Task: estimate the rigid-ion Morse (force field) result for tetragonal Li₂BaSiO₄ (I4̄2m) (remark: without LO-TO splitting).
Answer: ω_max(Γ) 842 1/cm

Task: estimate the MACE-MPA-0 (machine-learned potential) result for hcp Ru (P63/mmc) (+3% uniaxial strain along [0001], other dimensions held) (remark: without LO-TO splitting).
Answer: ω_max(Γ) 162 1/cm

Q: What does r2SCAN+D3(BJ) give for orthorhombic BiNO₂F₆ (Cmmm) (under 3 GPa) (remark: without LO-TO splitting)?
A: The ω_max(Γ) is 2455 1/cm.

Q: What does PET-MAD-S 1.6 (machine-learned potential) give for cubic KSrHgAs (F4̄3m) (remark: without LO-TO splitting)?
A: The ω_max(Γ) is 145 1/cm.

Q: What does r2SCAN+D3(BJ) give for monoclinic In₄TeSe₂S (Cm) (remark: without LO-TO splitting)?
A: The ω_max(Γ) is 270 1/cm.

Task: estimate the SevenNet-0 (machine-learned potential) result for trigonal Ta₄WC₂N₃ (P3m1) (remark: without LO-TO splitting).
Answer: ω_max(Γ) 719 1/cm

Task: estimate the PBEsol result for orthorhombic KNO₂ (Amm2) (remark: without LO-TO splitting).
Answer: ω_max(Γ) 1323 1/cm

Q: What does BEEF-vdW give for cubic double perovskite Ba₂ZnWO₆ (remark: without LO-TO splitting)?
A: The ω_max(Γ) is 773 1/cm.
Measurements on it find a highest zone-centre phonon of 822 cm⁻¹ (powder, Raman).

Task: estimate the PBEsol result for NiSbTe (Pmn21) (remark: without LO-TO splitting).
Answer: ω_max(Γ) 224 1/cm

Q: What does PET-OMAD-S (machine-learned potential) give for rhombohedral Hg₂Zn₂Se₃Te (R3m) (remark: without LO-TO splitting)?
A: The ω_max(Γ) is 219 1/cm.

Task: estimate the GFN1-xTB (tight binding) result for orthorhombic Sn₃SiGe₄ (Pmm2) (remark: without LO-TO splitting).
Answer: ω_max(Γ) 351 1/cm

Q: What does r²SCAN give for Mg2Cd3Se5 (R-3m) (+5.4% shear strain between [1-100] and [11-20]) (remark: without LO-TO splitting)?
A: The ω_max(Γ) is 303 1/cm.

Task: estimate the PET-OMat-S (machine-learned potential) result for monoclinic W₂VC₃ (Cm) (remark: without LO-TO splitting).
Answer: ω_max(Γ) 723 1/cm

Task: estimate the PET-OMat-S (machine-learned potential) result for tetragonal AgNi₂Ga (P4/mmm) (in the PdNi₂Ga lattice) (remark: without LO-TO splitting).
Answer: ω_max(Γ) 256 1/cm

Q: What does PET-MAD-S 1.6 (machine-learned potential) give for rhombohedral CsScS₂ (R3̄m) (remark: without LO-TO splitting)?
A: The ω_max(Γ) is 324 1/cm.

Q: What does r²SCAN give for monoclinic Ga₃AlN₃Sb (Cm) ((001)-plane biaxial strain: +2.4%) (remark: without LO-TO splitting)?
A: The ω_max(Γ) is 601 1/cm.